rSCAN run on LiAg₃ [Pm-3m] finished: volume = 16.5 Å³ per atom
r²SCAN run on Y₃Ag₂Al [P-3m1] finished: resistivity at 300 K = 58.1 μΩ cm
PBEsol+DMFT run on ZrIrCoAl [F-43m], biaxially strained by -1.2% in the (001) plane finished: largest lasting moment of a d shell in the paramagnet = 0.727 μB, largest instantaneous moment of a d shell = 1.527 μB, mass enhancement of the quasiparticles = 2.292
LDA run on LiZnAs [R-3m] finished: mean electron effective mass = 0.07 electron masses
LDA run on WIrGe [F-43m] finished: volume = 16.9 Å³ per atom
r²SCAN run on hR24-WB₃ [R-3m] finished: resistivity at 300 K = 15.0 μΩ cm
PBEsol run on HfTiCo₂W₂ [Imm2] finished: elastic Debye temperature = 335.7 K
PBEsol run on GaVO4 [I-4] finished: formation energy = -2.19 eV per atom
r²SCAN run on Ba₂H₂AtCl [P4mm] finished: static dielectric constant = 8.7
M05 run on Al₆PAs₂Sb₃ [P3m1], biaxially strained by -1.5% in the (0001) plane finished: calculated smallest direct gap = 1.655 eV
HISS run on TiF [R-3m], under 3 GPa pressure finished: density of states within about 0.2 eV of the Fermi level = 0.230 states/eV per atom, mean Fermi velocity = 1.476 10⁵ m/s
DD-RSH-CAM run on SiO₂ [Ibam] finished: calculated band gap = 10.83 eV [lab value: SiO2 (phase not stated): band gap = 8.6 eV (bulk)]
HSE06 run on TiNbNi₂Zn₂ [P-3m1] finished: density of states within about 0.2 eV of the Fermi level = 0.359 states/eV per atom, shear modulus (Hill average) = 69.74 GPa, Young's modulus (Hill average) = 182.6 GPa, elastic constant C11 = 271.2 GPa, elastic constant C12 = 116.0 GPa, elastic constant C13 = 86.35 GPa
PBEsol run on Cs2RbBr3 [P-3m1] finished: calculated smallest direct gap = 4.266 eV
r²SCAN+D3(BJ) run on CaHN [I4mm], on the lattice of SrHN finished: static dielectric constant = 88.8
SevenNet-l3i5 (machine-learned potential) run on AgBC4N4 [P-43m], -1% uniaxial strain along [001] finished: volume = 19.4 Å³ per atom
r²SCAN+SOC run on RbCO3 [R-3c], -1.2% biaxial strain in the (11-20) plane finished: energy relative to the unstrained cell = 0.373 meV/atom, mean in-plane stress, positive in tension = -0.254 GPa
HSE06+D3(BJ) run on CuSiO₃ [Pmma], -3% axial strain in the [010] direction (remark: not the ground state) finished: calculated band gap = 3.74 eV [lab value: unstrained CuSiO3 (dehydrated dioptase, R-3): band gap = 3.52 eV (powder, 300 K, UV-VIS reflectance)]
HSE06 run on CrCu3Te4 [P-43m] finished: formation energy = -0.15 eV per atom
WC run on Sr2TeCl2 [P-3m1] (remark: without LO-TO splitting) finished: highest zone-center phonon frequency = 180 cm⁻¹
AM05 run on MgLa₄Zn [P4/mmm] finished: volume = 29.7 Å³ per atom
r²SCAN run on CsRb₃TeHI [Imm2] finished: volume = 43.1 Å³ per atom
PBEsol run on AlSc₂In [P4/mmm] finished: density of states within about 0.2 eV of the Fermi level = 0.902 states/eV per atom, mean Fermi velocity = 2.871 10⁵ m/s, Poisson's ratio (Hill average) = 0.263, longitudinal speed of sound in a polycrystal = 5.348 km/s, transverse speed of sound in a polycrystal = 3.032 km/s, elastic Debye temperature = 368.1 K
MS2 run on HgGaAlS₃Se [P1] finished: hole mass (harmonic mean over directions) = 0.473 m_e
SOGGA run on Mg₂CuAlSe₄ [I-42m], biaxially strained by +1.5% in the (100) plane finished: lowest optical phonon at the zone centre (negative if imaginary) = 58.29 cm⁻¹
r²SCAN+SOC run on VAu [Cmmm] finished: density of states within about 0.2 eV of the Fermi level = 1.042 states/eV per atom, mean Fermi velocity = 2.535 10⁵ m/s
HSE06 run on Ba₂PoTe [P4/mmm] finished: energy of mixing from BaPo and BaTe in the Fm-3m structure = 3.975 meV/atom
HSE06 run on TiPtSi [P-62m] (remark: doubtful: it includes the strain energy of another functional's geometry) finished: formation energy = -1.09 eV per atom
evGW0@r²SCAN run on anti-Ruddlesden-Popper Ca₄Sb₂O, keeping the Ca₄Bi₂O lattice finished: calculated smallest direct gap = 2.574 eV
PBEsol run on Ir₆Zn₃AlGa₂ [Immm] finished: volume = 13.4 Å³ per atom
PBEsol run on Rb₂NaInI₄ [P2/m], biaxially strained by +1.5% in the (100) plane (remark: without LO-TO splitting) finished: highest zone-center phonon frequency = 113 cm⁻¹
PBEsol+SOC run on Mo₂Mn₃Si [R-3m], keeping the Nb₂Mn₃Si lattice finished: calculated band gap = 0.00 eV